{"formula": "tetragonal ordered Zr₀.₅Hf₀.₅Se₂", "sg": "#115", "xc": "MACE-MPA-0 (machine-learned potential)", "heat of formation [eV atom⁻¹]": -1.03}
{"formula": "tetragonal Al₂Au", "sg": "#140", "measured": "Al2Au (α): formation enthalpy -126.4 kJ/mol, or -0.4367 eV/atom", "xc": "PBEsol", "heat of formation [eV atom⁻¹]": -0.25}
{"formula": "orthorhombic ScTaH₂", "sg": "#47", "xc": "r²SCAN", "remark": "doubtful: it includes the strain energy of another functional's geometry", "heat of formation [eV atom⁻¹]": -0.33}
{"formula": "rhombohedral Ag₂SnWO₆", "sg": "#148", "xc": "PBEsol", "heat of formation [eV atom⁻¹]": -1.35}
{"formula": "tetragonal Pb₂SnZrO₆", "sg": "#123", "xc": "SevenNet-0 (machine-learned potential)", "heat of formation [eV atom⁻¹]": -1.91}
{"formula": "monoclinic KSrFe₄As₄", "sg": "#12", "xc": "LDA", "remark": "doubtful: it includes the strain energy of another functional's geometry", "heat of formation [eV atom⁻¹]": -0.53}
{"formula": "tetragonal Ag₆InSn", "sg": "#123", "xc": "r²SCAN", "heat of formation [eV atom⁻¹]": 0.01}
{"formula": "tetragonal CoPtGeSi", "sg": "#99", "xc": "LDA", "heat of formation [eV atom⁻¹]": -0.35}
{"formula": "rhombohedral Zr₂V₃N₅", "sg": "#166", "xc": "PBEsol", "remark": "doubtful: it includes the strain energy of another functional's geometry", "heat of formation [eV atom⁻¹]": -1.37}
{"formula": "orthorhombic TaTiO₄", "sg": "#65", "xc": "PBE", "heat of formation [eV atom⁻¹]": -2.86}
{"formula": "HfSnSi4Ge6", "sg": "C222", "xc": "LDA", "heat of formation [eV atom⁻¹]": 0.17}
{"formula": "tetragonal Al₂Pt", "sg": "#123", "measured": "Al2Pt (Fm-3m): formation enthalpy -252 kJ/mol (quoted from the de Boer and Pretorius compilations)", "xc": "MACE-MPA-0 (machine-learned potential)", "remark": "doubtful: it relaxed to a cell whose proportions differ from the given one's by over 8%", "heat of formation [eV atom⁻¹]": -0.61}